First-principles data

Mn3(BO3)2 (space group Cc)
functional: DFT-HSE06
theoretical energy band gap: 4.0 eV

KSe (dipotassium diselenide) (space group No. 189)
functional: r²SCAN+rVV10
density: 2.90 g/cm3
E_compound − E_competing phases: -19 meV/atom
crystal binding energy relative to isolated atoms: 2.92 eV per atom

Ba2CuTa3O10 (space group No. 123)
functional: r²SCAN+rVV10
density: 6.87 g/cm3
E_compound − E_competing phases: 94 meV/atom
crystal binding energy relative to isolated atoms: 6.87 eV per atom

U2O3Cl4 (space group No. 12)
functional: r²SCAN+rVV10
average volume per atom: 23 Å³ per atom

ZnFeRhO4 (space group No. 74)
functional: r²SCAN+U
net magnetization: 0.0 μB/atom

KFeO2 (potassium ferrite) (space group No. 122)
functional: r²SCAN+U+rVV10
largest local moment: 3.68 μB
net magnetization: 0.00 T
energy gain of the FM state over the most stable alternative spin configuration: -305 meV per magnetic atom
expt.: KFeO2 (Pbca): ordered moment 3.91 μB (for Fe, neutron powder diffraction)

chalcopyrite copper aluminium diselenide (space group No. 122)
functional: DFT-r2SCAN
average volume per atom: 22 Å³ per atom
expt.: volume 21.54 Å³/atom (diffraction)

Mg2Pt2In (space group P-3m1)
functional: DFT-r2SCAN
enthalpy of formation: -0.7 eV per atom

SrRh3Si2 (space group No. 74)
functional: DFT-r2SCAN
average volume per atom: 16 Å³ per atom

rutile-type cobalt fluoride, start: HSE06
functional: G₀W₀@HSE06
G0W0 quasiparticle band gap with an HSE06 starting point: 6.99 eV
G0W0/HSE06 lowest spin-allowed direct bandgap: 7.10 eV
CBM exchange splitting (G0W0, HSE06 starting point): 0.00 eV
VBM spin splitting (G0W0, HSE06 starting point): 0.00 eV

HfCoSiH (space group No. 129)
functional: DFT-r2SCAN
density: 9.94 g/cm3
E_compound − E_competing phases: -15 meV/atom
crystal binding energy relative to isolated atoms: 5.17 eV per atom
D(EF): 0.32 per eV per atom

ScCoAl (space group No. 166)
functional: DFT-r2SCAN
net magnetization: 0.0 μB/atom